At the r²SCAN level, Au1 Ni2 Pt2 Sc1 (space group Imm2, #44) (under biaxial strain of +2.4% in the (001) plane, other dimensions fixed) (remark: doubtful) shows a strain energy of 21.39 meV/atom. At the HSE level, Te1 Zn1 (space group F-43m, #216) (+1.12% shear deformation between [110] and [001]) shows an average nearest-neighbor distance of 2.656 Å, a d_min(Te–first shell) of 2.656 Å and a maximum distance from Te to its first-shell neighbors of 2.666 Å. At the SCAN level, rutile WO2 (space group P42/mnm, #136) (at a pressure of 1.5 GPa) shows a volume of 11 Å³ per atom. Experiment gives WO2 (P21/c) at ambient pressure a volume of 11.09 Å³/atom (diffraction). According to HISS, Cr5B3 (space group I4/mcm) has a computed electronic band gap of 0.0 eV. Experimentally, it has a band gap of 0 eV (metallic, no gap). According to r2SCAN+rVV10, Cl2 Cr1 O2 Tl1 (space group Pmm2, #25) (↑↓↑↓ spin stacking of (001) planes) has an a of 3.392 Å, a lattice parameter b of 3.951 Å, a unit cell dimension c of 8.124 Å, a crystal density of 5.479 g/cc and an average nearest-neighbor distance of 2.197 Å. At the GGA-PBEsol level, Mo1 Ni1 Ru2 (space group P4/mmm, #123) (uniaxially strained by +1.6% along [100], zero transverse strain) shows a DOS within ~0.2 eV of E_F of 0.713 states/eV per atom, a Fermi-surface average of v_F of 4.350 10⁵ m/s, a strain energy of 4.504 meV/atom and a uniaxial tensile stress (negative in compression) of 7.189 GPa. At the r²SCAN level, Co1 Ir2 Ni3 Pd2 Si4 (space group Amm2, #38) shows a crystal density of 10.60 g/cc, an average nearest-neighbor distance of 2.313 Å, an a of 3.509 Å, a lattice parameter b of 6.993 Å and a unit cell dimension c of 12.06 Å. At the DD-RSH-CAM level, Mg6 Se1 Te5 (space group C2/m, #12) shows a computed minimum vertical band gap of 1.180 eV.